DFT results

Task: estimate the PBE+U result for cattierite (cobalt disulfide).
Answer: elastic stiffness coefficient c33 114 GPa, elastic stiffness coefficient c44 61.7 GPa and elastic stiffness coefficient c66 61.7 GPa

Task: estimate the RPBE result for CdSb (Pbca).
Answer: elastic stiffness coefficient c33 55.4 GPa, elastic stiffness coefficient c44 13.0 GPa and elastic stiffness coefficient c66 17.1 GPa

Task: estimate the PBEsol result for NbN (Fm-3m).
Answer: elastic stiffness coefficient c33 741 GPa, elastic stiffness coefficient c44 79.5 GPa and elastic stiffness coefficient c66 79.5 GPa
Experimentally, NbN (Fm-3m) has a C44 of 117 GPa (295 K, neutron scattering).

Q: What does r2SCAN give for hcp technetium?
A: The elastic stiffness coefficient c33 is 575 GPa, the elastic stiffness coefficient c44 is 113 GPa and the elastic stiffness coefficient c66 is 126 GPa.

Q: What does vdW-DF2 give for rock-salt LiBr (Fm-3m)?
A: The elastic stiffness coefficient c33 is 38.3 GPa, the elastic stiffness coefficient c44 is 19.8 GPa and the elastic stiffness coefficient c66 is 19.8 GPa.
In the lab, it shows a C44 of 19.1 GPa (single crystal, 298 K).

Task: estimate the HSE06+D3 result for MnSiO3 (P21/c) (remark: D3 may have made this false; near a switch in D3).
Answer: elastic stiffness coefficient c33 142 GPa, elastic stiffness coefficient c44 58.4 GPa and elastic stiffness coefficient c66 58.9 GPa

Q: What does MS2 give for gray antimony (Sb)?
A: The elastic stiffness coefficient c33 is 61.7 GPa, the elastic stiffness coefficient c44 is 48.3 GPa and the elastic stiffness coefficient c66 is 40.9 GPa.
As measured, Sb (R-3m) has a C33 of 44.8 GPa (trigonal, single crystal, 298 K), a C44 of 39.5 GPa (single crystal, 298 K) and a C66 of 34.2 GPa (single crystal, 298 K).

Task: estimate the rVV10 result for zinc-blende GaP (F-43m).
Answer: elastic stiffness coefficient c33 122 GPa, elastic stiffness coefficient c44 63.2 GPa and elastic stiffness coefficient c66 63.2 GPa
Experiment gives it a C44 of 70.3 GPa (quoted from Yogurtcu et al. 1981).

Task: estimate the vdW-DF2 result for Be4B (P4/nmm).
Answer: elastic stiffness coefficient c33 314 GPa, elastic stiffness coefficient c44 172 GPa and elastic stiffness coefficient c66 105 GPa

Task: estimate the r2SCAN+rVV10 result for rhodium triantimonide (Im-3).
Answer: elastic stiffness coefficient c33 200 GPa, elastic stiffness coefficient c44 53.1 GPa and elastic stiffness coefficient c66 53.1 GPa

Q: What does HSEsol give for strontianite (strontium carbonate) (Pnma)?
A: The elastic stiffness coefficient c33 is 113 GPa, the elastic stiffness coefficient c44 is 39.6 GPa and the elastic stiffness coefficient c66 is 28.0 GPa.

Q: What does rev-vdW-DF2 give for bcc niobium?
A: The elastic stiffness coefficient c33 is 248 GPa, the elastic stiffness coefficient c44 is 13.1 GPa and the elastic stiffness coefficient c66 is 13.1 GPa.
Experiment gives it a C44 of 28.73 GPa (bcc, single crystal, 300 K).

Q: What does optB88-vdW give for orthorhombic dinickel silicide?
A: The elastic stiffness coefficient c33 is 316 GPa, the elastic stiffness coefficient c44 is 42.6 GPa and the elastic stiffness coefficient c66 is 60.4 GPa.

Task: estimate the r2SCAN+rVV10 result for dhcp lanthanum (P6_3/mmc).
Answer: elastic stiffness coefficient c33 48.9 GPa, elastic stiffness coefficient c44 12.0 GPa and elastic stiffness coefficient c66 12.2 GPa

Task: estimate the PBE+D3 result for hexagonal hafnium diboride.
Answer: elastic stiffness coefficient c33 466 GPa, elastic stiffness coefficient c44 278 GPa and elastic stiffness coefficient c66 280 GPa

Q: What does r2SCANh give for Ti3GeC2 MAX phase?
A: The elastic stiffness coefficient c33 is 358 GPa, the elastic stiffness coefficient c44 is 149 GPa and the elastic stiffness coefficient c66 is 146 GPa.

Task: estimate the PBE+D3 result for δ-aluminum oxyhydroxide (Pmn2_1).
Answer: elastic stiffness coefficient c33 346 GPa, elastic stiffness coefficient c44 170 GPa and elastic stiffness coefficient c66 125 GPa

Task: estimate the revPBE+D3 result for Ni31Si12 (P321).
Answer: elastic stiffness coefficient c33 352 GPa, elastic stiffness coefficient c44 72.1 GPa and elastic stiffness coefficient c66 86.8 GPa

Task: estimate the revTPSS result for cubic magnesium silicide.
Answer: elastic stiffness coefficient c33 119 GPa, elastic stiffness coefficient c44 46.4 GPa and elastic stiffness coefficient c66 46.4 GPa
In experiments on it, the C44 is 46.4 GPa.

Task: estimate the PBEsol result for smithsonite (zinc carbonate) (R-3c).
Answer: elastic stiffness coefficient c33 156 GPa, elastic stiffness coefficient c44 42.6 GPa and elastic stiffness coefficient c66 69.8 GPa

Task: estimate the optB86b-vdW result for yttrium gallium garnet (Ia-3d).
Answer: elastic stiffness coefficient c33 268 GPa, elastic stiffness coefficient c44 87.2 GPa and elastic stiffness coefficient c66 87.2 GPa
Experiment gives it a C44 of 95.5 GPa (garnet).

Q: What does LDA give for calcium hexaboride (Pm-3m)?
A: The elastic stiffness coefficient c33 is 461 GPa, the elastic stiffness coefficient c44 is 39.8 GPa and the elastic stiffness coefficient c66 is 39.8 GPa.

Task: estimate the r2SCAN+D4 result for spodumene (LiAlSi2O6).
Answer: elastic stiffness coefficient c33 291 GPa, elastic stiffness coefficient c44 105 GPa and elastic stiffness coefficient c66 86.3 GPa

Task: estimate the revPBE result for fcc lead.
Answer: elastic stiffness coefficient c33 43.9 GPa, elastic stiffness coefficient c44 15.7 GPa and elastic stiffness coefficient c66 15.7 GPa
Experimentally, it has a C44 of 14.4 GPa (single crystal, 293 K, ultrasonic).